DFT (r2SCAN) gives Ca3Mo2O7 (Cmc21) a volume of 12.6 Å³ per atom.
When ZnWO4 (P2/c) is measured, the volume is 11.03 Å³/atom (diffraction). hybrid DFT (HSE06) gives ZnWO4 (P2/c) a volume of 11.1 Å³ per atom.
In experiments on NbRh (Pmma), the volume is 15.25 Å³/atom (diffraction). DFT (r2SCAN) predicts that NbRh (Pmma) has a volume of 15.7 Å³ per atom.
DFT (r2SCAN) predicts that Cs2BaNb2O7 (C2/m) has a volume of 16.7 Å³ per atom.
r2SCAN+rVV10 gives HgP (C2/m) a volume of 23.6 Å³ per atom.
DFT (r2SCAN) gives BaPd2GeAs (I4/mmm) a volume of 21.1 Å³ per atom.
As measured, Bi3(TeO6)(BO3) (P63) has a volume of 13.97 Å³/atom (293 K, diffraction). DFT (r2SCAN) gives Bi3(TeO6)(BO3) (P63) a volume of 14.1 Å³ per atom.
HSE06+D3 gives In3AsSe6 (P-1) a volume of 24.5 Å³ per atom.
DFT (r2SCAN) predicts that PdAu (Pmma) (NSP calculation) has a volume of 16.2 Å³ per atom.
DFT (r2SCAN) gives Ag2InGaTe2Se2 (C2) a volume of 29.3 Å³ per atom.
DFT (r2SCAN) predicts that BaCuSb (P63/mmc) has a volume of 29.2 Å³ per atom.
DFT (r2SCAN) gives LuPtP (P-6m2) a volume of 18.2 Å³ per atom.
DFT (r2SCAN) gives FePt15Sc16O56 (C2/m) a volume of 10.9 Å³ per atom.
DFT (r2SCAN) predicts that La2ZnO4 (P42/ncm) has a volume of 14.1 Å³ per atom.
DFT (r2SCAN) gives Ga2SiTe (I-42d) a volume of 25.8 Å³ per atom.
r2SCAN+rVV10 gives Hg5Ga2Se8 (I-4m2) a volume of 27.1 Å³ per atom.